DFT results

columbite TiO2 by r2SCAN → mass per unit volume 4.307 g/cm3, average nearest-neighbor distance 1.881 angstrom, a 4.549 angstrom, lattice parameter b 5.515 angstrom, c-axis length 4.910 angstrom, average distance from the Ti site to its 7 nearest neighbors 2.136 angstrom [experimental value: density = 4.33 g/cm³ (columbite TiO2-II), a = 4.531, b = 5.501, c = 4.906 Å (powder, on the paper's own axes)]
Sr3CdF8 (space group Pm-3m) by PBE → mass per unit volume 4.553 g/cm3, average nearest-neighbor distance 2.459 angstrom, a 5.772 angstrom, average distance from the Sr site to its 8 nearest neighbors 2.520 angstrom
ordered Cs0.5Na0.5F (space group P4/mmm, no. 123) by PBEsol → mass per unit volume 3.723 g/cm3, average nearest-neighbor distance 2.769 angstrom, a 3.952 angstrom, c-axis length 5.539 angstrom, average distance from the Na site to its 6 nearest neighbors 2.786 angstrom
lithium indium tin oxide (LiInSnO4) (space group Pmc21, no. 26) by PBEsol → mass per unit volume 6.175 g/cm3, average nearest-neighbor distance 2.057 angstrom, a 3.218 angstrom, lattice parameter b 9.491 angstrom, c-axis length 5.362 angstrom, average distance from the Li site to its 5 nearest neighbors 2.211 angstrom